Compound  Space group  System  Method  Remark  Result  measured
C7H5Br2NO2  P-1, No. 2  +1% [010] uniaxial strain  r2SCAN+D3(BJ)  doubtful  effective mass of electrons 5.84 m_e  -
Pb3S5Se2Zn4  R3m, No. 160  -  PBEsol  -  V/N 25.0 A^3/atom  -
S3Zr  Cmcm, No. 63  under 3 GPa  LDA  -  hole effective mass (harmonic mean over directions) 1.663 m_e  S3Zr (P21/m) at ambient pressure: hole mass 0.87 m_e (along b, nano-ARPES)
Au3V  Pm-3m, No. 221  -  MACE-MPA-0 (machine-learned potential)  -  compression modulus 121 GPa  -
LiHgPS4  I-4  -  r2SCANh  -  calculated lowest direct band-gap energy E_dir 3.475 eV  -
CuSc2AlO5  P3m1  -  HSE06  -  calculated lowest direct band-gap energy E_dir 1.484 eV  -
Li2MgSe4Si  I-42m, No. 121  -  OFR2  -  E_f -1.01 eV/atom  -
CsCl-type SeSr  -  -  PBEsol  -  effective mass of electrons 0.39 m_e  -